Co2HfSi2 (I4/mmm) by HISS → N(E) within ~0.4 eV of E_F 0.257 states/eV per atom
AgBaSi (11-20) (P63/mmc), 8.7-Å-thick slab by HSE06 (remark: doubtful: it includes the strain energy of another functional's geometry) → E_surf 0.8 J/m^2
AlSCl, neutral S vacancy defect (Vac_S) in a sheet, cell size N_atoms = 36 by PBEsol (remark: doubtful) → CBM depth below vacuum 5.1 eV
ZnAg2CaF8 (C2/m) by PBEsol → E_form -2.0 eV per atom
Ti4HfC2N3 (R3m), neutral Hf vacancy defect (Vac_Hf), 40-atom supercell, elemental reference states by r2SCAN+SOC (remark: doubtful: it includes the strain energy of another functional's geometry) → defect formation energy 4.6 eV
Ga4AlAs2Sb3 (Cm), neutral Ga vacancy (next to 1 As and 3 Sb), 30-atom cell, from the pure elements by PBEsol → defect formation energy 2.1 eV
NbTa2HfN4 (11-20) (P3m1), 6.0-Å-thick slab by PBEsol → N(E) within ~0.2 eV of E_F 0.546 states/eV per atom
AlCo2YC (Cmcm), Rh atom occupying a Co lattice site (Rh_Co), 1-in-12 replacement by r2SCAN → a 3.813 Å, unit cell dimension b 10.60 Å, cell parameter along the c axis 6.811 Å, average nearest-neighbor distance at the doped site 1.880 Å, ΔV/V (per-atom volumes) 1.252 %
Ga2AuPt (P-3m1), Si atom occupying a Ga lattice site (Si_Ga), x_Si = 8.33% by r2SCAN → N(E) within ~0.4 eV of E_F 0.366 states/eV per atom
Zn2AgPd8, (010)-cut slab, slab thickness of about 10 Å, indexed in the ordered cell, Pd atoms nearest the surface replaced with Au by r2SCAN (remark: doubtful) → N(E) within ~0.2 eV of E_F 0.591 states/eV per atom
CrBa3N3 (P63/m), B atom occupying a N lattice site (B_N), 1-in-12 replacement by WC → N(E) within ~0.4 eV of E_F 0.309 states/eV per atom, spin polarization ratio near the Fermi energy -2.99 %, cell spin magnetic moment 0.498 μ_B, largest atomic spin magnetic moment 0.129 μ_B
Pt2Nb3Ti4 (P-3m1), neutral interstitial H (H_i), cell size N_atoms = 36 by r2SCAN → maximum atomic displacement in the host lattice 0.078 Å
SiSbTe3 (R-3) by SevenNet-l3i5+D3(BJ) (machine-learned potential) → elastic modulus C44 18.02 GPa, isotropic Poisson ratio (VRH) 0.279
RbSbS2 (P-1), neutral Rb vacancy (site 1 of 2), 32-atom cell by LDA → cell spin magnetic moment 1.002 μ_B, largest atomic spin magnetic moment 0.123 μ_B
Zr4CN3 (110) (P4/mmm), 6.9-Å-thick slab by HSE06 (remark: doubtful: it includes the strain energy of another functional's geometry) → E_surf 1.5 J/m^2
Cu3Ag5 (Pmm2) by r2SCAN → E_form 0.1 eV per atom
Sn4NbS8Se2 (P-3m1), Bi atom occupying a Se lattice site (Bi_Se), 1-in-6 replacement by r2SCAN+D3(BJ) → ΔV/V (per-atom volumes) 2.115 %
HCrO2 (Cc), neutral O vacancy (site 1 of 2), 32-atom cell by PBEsol (remark: doubtful: it relaxed to a cell whose proportions differ from the given one's by over 8%) → cell spin magnetic moment 0.000 μ_B, largest atomic spin magnetic moment 2.392 μ_B
TaTiO4 (P21/c) by PBEsol → computed band gap E_g 0.0 eV
PtPd2B2 (C2) by BLYP → N(E) within ~0.4 eV of E_F 0.168 states/eV per atom
ordered MgS0.5Te0.5 (11-20) (R3m), 10.6-Å-thick slab by mTASK → CBM depth below vacuum 1.6 eV
AlYO2S (P4mm) by HSE06 → computed largest energy gap near the Fermi level 4.667 eV, computed electronic gap between occupied and empty levels 4.667 eV
CuRh (001) (I41/amd), 11.1-Å-thick slab by SevenNet-l3i5 (machine-learned potential) → E_surf 1.6 J/m^2
MgZnTe2 (I-42d) by r2SCAN → E_form -0.8 eV per atom
L12 Rh3Ta (111), 6.7-Å-thick slab by r2SCAN+SOC → N(E) within ~0.2 eV of E_F 0.967 states/eV per atom
vacancy-ordered double perovskite cesium tellurium bromide by HSE06 → computed largest energy gap near the Fermi level 2.739 eV, computed electronic gap between occupied and empty levels 2.739 eV; vs experimental value: optical gap 2.68 eV (powder, UV-visible absorption)
Co2Ru7Mo (Cm), neutral Co vacancy defect (Vac_Co) (site 1 of 2), 30-atom supercell, elemental reference states by LDA (remark: doubtful: it includes the strain energy of another functional's geometry) → defect formation energy 2.9 eV
InBa3S4Cl (I4/mcm), neutral Cl antisite on the S site (Cl_S), cell size N_atoms = 36 by PBEsol+D3 → cell spin magnetic moment 1 μ_B, largest atomic spin magnetic moment 0.386 μ_B
CuSc3Mg3Ge2 (P31m), Sb atom occupying a Ge lattice site (Sb_Ge), 1-in-6 replacement by PBEsol → ΔE_sub 0.2 eV
Sr2Pb4I5Br7 (Pm) by r2SCAN+rVV10 → incompressibility 15 GPa
ordered HfS1.4Se0.6 (Cm), nanosheet, 1L by rVV10 → cleaving energy 0.4 J/m^2
Ni5Ta (Cmmm) by EAM (force field) → volume per atom 12 Å³/atom